First-principles data

compound; space group; case; measured; theory; remark; calculated smallest direct gap [eV]
B4N3P; R-3m; sheet, 5 layers; -; HSE06@PBE; -; 4.055
BN; F-43m; (110) surface, 15.3 Å film; BN (hexagonal (h-BN), P63/mmc): smallest direct gap = 6.45 eV (film, doped, 300 K, photocurrent excitation spectroscopy); HSE06@PBE; -; 4.628
SnSeS; Imma; -; -; r²SCAN; -; 0.736
SnMgN₂(112̄0) surface; R3m; film 6.8 angstroms in thickness; bulk SnMgN2 (alloy, Fm-3m): band gap = 2.3 eV; LDA; -; 0.397
θ-Al₂O₃; C2/m; -; Al2O3 (R-3c): band gap = 9.6 eV (XPS valence edge plus core-level electron energy loss onset); HSEsol; -; 6.423
Sb₂Se₃; Pnma; 2D form, 1 layer thick; bulk Sb2Se3 (orthorhombic, Pnma): smallest direct gap = 1.17 eV (298 K); LDA; -; 0.798
karrooite (Ti₂MgO₅); Cmcm; (001) facet, film 10.0 angstroms in thickness; bulk Ti2MgO5 (pseudobrookite, Cmcm): band gap = 3.4 eV; PW91; -; 2.603
Bi₂Te₃; R3̄m; 2D form, 3 monolayers; bulk Bi2Te3 (R-3m): smallest direct gap = 0.18 eV; r2SCAN+D4; -; 0.653
gamma-CuBr; F-43m; (110) surface, 7.9 Å film; bulk CuBr (F-43m): band gap = 2.94 eV (298 K); revPBE+U; doubtful: the cells may differ in a second way, such as a distortion that only some of them made, so their differences needn't come from the stated change; 1.818
Ge₂SSe; P2₁/m; 2D form, 1 layer thick; bulk Ge2SSe (alloy, Pnma): smallest direct gap = 1.38 eV (polarised absorption and photoreflectance); LDA; -; 0.980
InGaZnO4; R3m; (11-20) surface, 5.0 Å film; bulk InGaZnO4 (R-3m): band gap = 3.5 eV (single crystal); HSE06+D3(BJ)-ATM; -; 2.613
LiSbSe₂(010) surface; Cm; film 8.4 angstroms in thickness; -; HSE06@PBE; -; 0.399
Zn₂Cd₂MgTe₅(010) surface; Imm2; film 6.7 angstroms in thickness; -; r²SCAN; -; 1.976
AlGa₄P₅(112̄0) surface; R3m; film 3.8 angstroms in thickness; -; PBEsol; -; 2.022
alpha-PbO2-type TiO₂(001) surface; -; film 9.8 angstroms in thickness; bulk TiO2 (anatase, I41/amd): smallest direct gap = 3.98 eV (experiment quoted from earlier work); HSE06; -; 4.086
GeSiO₄(100) surface; Pmn2₁; film 7.0 angstroms in thickness; -; PBE+D3(BJ); -; 0.946
SnTiSr₂O₆(100) surface; P4/mbm; film 5.7 angstroms in thickness; -; optB88-vdW; -; 2.806
Sn₂HfSe₆; C2/m; -; -; HSE06@PBE; -; 1.125
GaInSe₂; R3m; 2D form, 1 layer thick; -; PBE+D3(BJ); -; 1.639
B3 AlP(110) surface; -; film 5.8 angstroms in thickness; bulk AlP (F-43m): smallest direct gap = 3.62 eV; HSE06; -; 1.258
Cd₃ZnSe₄; I4̄2m; 2D form, 5 monolayers; -; PBE+D3(BJ); -; 0.935
Bi₂Sb₂STe₅; Pm; -; -; r2SCAN+D3(BJ); -; 0.534
MgO; Fm-3m; (001) surface, 6.2 Å film; bulk MgO (Fm-3m): band gap = 7.83 eV; LDA; -; 3.627
WMoTe4; Cm; sheet, 3 layers; -; LDA; -; 0.942